Calculated properties

[hybrid DFT (HSE06)] Hf4AlP (I422), (100) slab, 16.3 Å thick film: DOS within ~0.2 eV of EF = 0.325 states/eV per atom
[HISS] Sc2ZrPd (P4/mmm), (110) slab, 7.0 Å thick film: DOS within ~0.2 eV of EF = 0.964 states/eV per atom
[hybrid DFT (HSE06)] SnS2 (Fm-3m): computed bandgap = 0.00 eV [experiment: SnS2 (P-3m1): band gap = 2.2 eV (298 K, direct)]
[SG4] BaCaCdAsBi (Cmc21): computed bandgap = 0.16 eV
[HSE06+D3] CuTeSeCl (P21/c): lattice parameter a = 7.965 angstrom, b-axis length = 4.883 angstrom, unit-cell edge length c = 11.86 angstrom, density ρ = 4.941 g/cm^3, ⟨dNN⟩ = 2.399 angstrom, conventional unit cell angle β = 117.1 degrees [experiment: a = 7.98, b = 4.764 Å (powder X-ray diffraction, on the paper's own axes)]
[vdW-DF3-opt2] PdAuIn4 (P4/mmm), (101) slab, 3.7 Å thick film (remark: doubtful: it includes the strain energy of another functional's geometry): surface formation energy = 0.72 J/m2
[DFT (r2SCAN)] LiVSi2O6 pyroxene, (001) slab, 4.9 Å thick film: highest spin moment of any atom = 1.601 μB
[DFT-PBEsol] AuCu4Mg4 (I4/mmm): V/N = 15.2 Å³/atom
[DFT-PBEsol] Zn3WN4 (I-42m), O-for-N substitution, substitution level 1/16: computed largest energy gap near the Fermi level = 2.034 eV, computed electronic gap between occupied and empty levels = 0.000 eV [experiment: undoped Zn3WN4 (Pmn21): band gap = 4.0 eV (powder, diffuse reflectance)]
[DFT (r2SCAN)] Cd5SSe4 (I4/m) (remark: doubtful: the gap is so narrow that the bands may be crossed or inverted): computed bandgap = 0.10 eV
[DFT (r2SCAN)] Ca2AlGeAs (P21/m), (010) slab, 8.5 Å thick film: CBM depth below vacuum = 3.11 eV
[hybrid DFT (HSE06)] MgIn8 (I4/mmm), Zn-for-Mg substitution, substitution level 1/4 (remark: doubtful: it includes the strain energy of another functional's geometry): ΔE_sub = 0.50 eV